Calculated properties

1. ordered NiGe0.25Si0.75 in R3: PBEsol DOS near EF (about ±0.2 eV) 0.334 states/eV per atom
2. CuGaO2 in P3m1, (0001) biaxial strain, ε = -0.5%: LDA DOS near EF (about ±0.4 eV) 0.416 states/eV per atom, largest local magnetic moment (spin contribution) 0.000 μB
3. Ga2InN3 in P3m1: PBEsol density 6.454 g cm⁻³, average nearest-neighbor distance 1.968 Å, cell parameter a 3.290 Å, cell parameter along the c axis 8.130 Å, avg. NN distance at the In site (4 neighbors) 2.109 Å
4. Li3Ag2CrF8 in R-3m: PBE+U enthalpy of formation -2.56 eV atom⁻¹
5. FeSi in Fm-3m: revPBE (remark: not the ground state; doubtful: it includes the strain energy of another functional's geometry) energy relative to the P213 phase 726.5 meV per atom
6. Ta2Br in C2/m: r2SCAN volume 19.4 A^3/atom
7. w-BN in P63mc, (0001) biaxial strain, ε = -0.75%: GW (G0W0 from PBEsol) computed direct gap Eg,dir 10.32 eV; vs observed: BN (hexagonal layered, P63/mmc): smallest direct gap 6.36 eV (film, 300 K, photocurrent excitation spectroscopy)
8. LiFePO4 in R-3, +4.5% biaxial strain in the (0001) plane: PBE (remark: not the ground state) strain perpendicular to the (0001) plane -2.639 %
9. O3-NaCrO2 in R-3m, -1% uniaxial strain along [1-100]: PBEsol (remark: not the ground state) largest local magnetic moment (spin contribution) 2.824 μB, strain energy per atom 0.931 meV per atom, stress along the uniaxial loading direction (positive for tension) -2.694 GPa
10. CsPbF2I in Pmmm: PBE (remark: doubtful) reciprocal of the direction-averaged inverse hole effective mass 2.068 m₀
11. ZrGeSi2O8 in C2, -3% biaxial strain in the (100) plane: HSE06@PBE computed direct gap Eg,dir 6.356 eV
12. Ga2AlBN4 in Cm, at 6 GPa: HSE06 computed VBM–CBM gap 3.00 eV
13. Ba2ZnWO6 in Fm-3m, under uniaxial strain of -2.4% in the [110] direction: WC me* 1.41 m₀
14. K3HI2 in P4/mmm: PET-OMat-S+D3(BJ) (machine-learned potential) single-crystal elastic constant C11 20.69 GPa, single-crystal elastic constant C12 11.14 GPa, single-crystal elastic constant C13 1.42 GPa, single-crystal elastic constant C33 15.94 GPa, single-crystal elastic constant C44 -6.97 GPa
15. ordered Mg0.5Zn0.5O in R3m, (0001) biaxial strain, ε = -1.2%: revPBE+D3 volume 12.2 A^3/atom
16. RbAu3S2 in C2/m: PBE (remark: doubtful) reciprocal of the direction-averaged inverse hole effective mass 1.521 m₀
17. TaNb2P3 in P2/m: PET-OMat-S (machine-learned potential) lowest optical phonon frequency at Γ (imaginary shown as negative) -126.5 cm-1
18. IrCu3Al8 in C222, (001) biaxial strain, ε = +1%: r2SCAN cell parameter a 4.909 Å, b-axis lattice constant 8.551 Å, cell parameter along the c axis 8.520 Å, density 5.560 g cm⁻³, average nearest-neighbor distance 2.532 Å, minimum first-shell coordination distance d_min of Ir 2.455 Å
19. ordered WSe1.5Te0.5 in Pmn21: LDA (remark: doubtful: it includes the strain energy of another functional's geometry) enthalpy of formation -0.38 eV atom⁻¹
20. MgZnNBr in R3m: r²SCAN+D3(BJ) (remark: doubtful) reciprocal of the direction-averaged inverse hole effective mass 0.672 m₀
21. VOCl, freestanding sheet, ε_biax = +1.2% in plane: PBEsol net magnetic moment μ 0.67 μB/atom
22. ordered Na0.5Li0.5MnO2 in Pmm2: rSCAN net magnetic moment μ 1.00 μB/atom
23. ordered Cd0.6Hg0.2Zn0.2Te in Cm: Stillinger-Weber (force field) (remark: without LO-TO splitting) highest Γ-point phonon frequency 257 cm-1
24. Cu2In5 in I4/mmm, at 6 gigapascals: PET-OMat-S (machine-learned potential) volume 19.8 A^3/atom
25. SrMgNi4O8 in I-4m2, spin-polarized, FM: PBEsol+U reciprocal of the direction-averaged inverse hole effective mass 3.511 m₀, largest local magnetic moment (spin contribution) 0.907 μB
26. Fe2PtNi in Cmmm: EAM (force field) lowest optical phonon frequency at Γ (imaginary shown as negative) 89.52 cm-1
27. Zr2TaCo2Si3 in Cmc21, (001) in-plane biaxial strain of +1.6%, no out-of-plane cell relaxation: r2SCAN DOS near EF (about ±0.4 eV) 0.609 states/eV per atom
28. TlCu2Br3 in Cmcm: PBEsol enthalpy of formation -0.54 eV atom⁻¹
29. Mg2ZnO3 in P-3m1: GW (G0W0 from PBE) computed direct gap Eg,dir 5.115 eV
30. NaH6TeO6F in R3: PBE cell parameter a 6.125 Å, cell parameter along the c axis 13.50 Å, density 3.084 g cm⁻³, average nearest-neighbor distance 1.202 Å, minimum first-shell coordination distance d_min of F 1.504 Å, longest F bond length in the first coordination shell 1.504 Å
31. ordered Ge0.5Sn2.5N4 in Pm, (001) biaxial strain, ε = +3%: PBE strain energy per atom 12.96 meV per atom, half-trace of the in-plane stress tensor (compression negative) 4.049 GPa
32. Nb2RuNiSi2 in R-3m: PBE (remark: doubtful) DOS near EF (about ±0.2 eV) 0.291 states/eV per atom